According to derived from HSE06, and from the study of doping limits (r²SCAN+rVV10, against HSE06's band edges), Li₂SnS₃ (Imm2, #44) has a width of the Fermi-level window between the doping limits of 2.23 eV.
According to r2SCAN, NdNiRuSbAs (P4/nmm, #129) has a formation energy of -0.77 eV atom⁻¹.
According to r²SCAN, SiC (polytype 4H, dopant Al, dopant concentration 10^17.9/cm³, growth temp. 1200 °C, anion share 1) has a log10 p (cm^-3) of 17.38 and a supersaturation (μ − μ_sat) of -0.817 eV.
According to PBE, the (110) face of CsCl-type LaMg has a surface energy σ of 0.79 J/m^2.
According to r2SCAN, Zr2CSb2 (R-3m) has a formation energy of -0.68 eV atom⁻¹.
At the r2SCAN level, ZrGa₂ (Cmcm, #63) shows an atomic volume of 18.0 Å³ per atom. In the lab, ZrGa2 (Cmmm) shows a volume of 17.69 Å³/atom (diffraction).
At the r²SCAN+rVV10 level, TlCdCl₃ (Pnma, #62) shows a density of 5.46 g/cc, an energy above the lowest-energy combination of other phases of -30 meV per atom and an atomization energy per atom of 2.90 eV atom⁻¹. Measurements on TlCdCl3 (phase not stated) find a density of 5.31 g/cm³.
At the the study of a defect (r²SCAN, against HSE06's band edges, with one trapped carrier's self-interaction removed) level, a H interstitial in SrSnS₃ (Pnma, #62) shows a formation energy of the defect with the Fermi level at mid-gap, under growth conditions that favour it of 0.76 eV.
According to r2SCAN, LaGdAc2O6 (C2/m) (remark: the magnetic order is undecided) has a magnetic moment per atom of 0.00 μ_B/atom.
According to PBEsol, Si: silicon with 1 P added and 3 Si removed, in charge state +1, structure 12452d has an energy relative to the starting structure of -0.46 eV.
According to r²SCAN+rVV10, the (0001) surface of AgTi2TaS6 (P3m1) has a surface energy σ of 0.21 J/m^2.
According to r2SCAN, ThFe₂GeSi (I4mm, #107) has a magnetic moment per atom of 0.00 μ_B/atom.
According to r2SCAN, C15 HfW2 (Fd-3m) has a density of 16.61 g/cc, an energy above the lowest-energy combination of other phases of -166 meV per atom, an atomization energy per atom of 7.60 eV atom⁻¹ and a Fermi-level density of states of 0.36 per eV per atom. In experiments on it, the density is 16.8 g/cm³ (approximate).
According to r2SCAN, the (001) face of Sc₃MgRu₂ (P4/mmm, #123) has a surface energy σ of 0.82 J/m^2.
At the PBE level, LiIr₃ (P6̄m2, #187) shows a formation energy of -0.02 eV atom⁻¹.
At the an independent-particle absorption spectrum (r²SCAN+rVV10, shifted to HSE06's gap) level, ordered Mg₀.₂₅Cd₀.₇₅Cl₂ (R3̄m, #166) (gap: HSE06, wavelength: 589, thickness: 500) shows a calculated energy of the absorption threshold above the fundamental gap of 0.25 eV, a difference in optical absorption threshold between polarizations of 0.34 eV, an abs. coeff. (589 nm) of 0.00 per μm, a photovoltaic efficiency limit for an absorber thickness of 500 nm of 0.0 %, an index of refraction at 589 nm of 1.84 and a Δn at 589 nm of 0.043.
At the PBE level, F–Si–Si(O)–H dimers at +1% strain shows a strain and steric energy of 1.16 eV per dimer and an ionization energy of 5.61 eV.
According to PBE, the (001) face of SrRu₂Si₂ (I4/mmm, #139) has an electron work function of 1.77 eV.
According to r2SCAN, AgHg (P3̄m1, #164) has a formation energy of 0.06 eV atom⁻¹.
At the r2SCAN level, the (001) surface of BaNiSi (Pnma) (no spin) shows an electron work function of 2.12 eV.
According to r2SCAN, the (110) surface of Zr9Ni11 (I4/m) (no spin) (remark: perhaps lowered by a distortion) has a surface energy σ of 1.98 J/m^2.
According to r2SCAN, scheelite ZrGeO₄ has a density of 6.02 g/cc, an energy above the lowest-energy combination of other phases of -15 meV per atom and an atomization energy per atom of 6.29 eV atom⁻¹.
According to r2SCAN, the (112) face of double perovskite Nd₂ZnTiO₆ has a surface energy σ of 1.23 J/m^2.
According to HSE06, rocksalt TlCl has a calculated minimum vertical gap between the valence and conduction bands of 3.02 eV. When TlCl (CsCl structure, Pm-3m) is measured, the smallest direct gap is 3.41 eV (4.2 K, X6+ to X6-).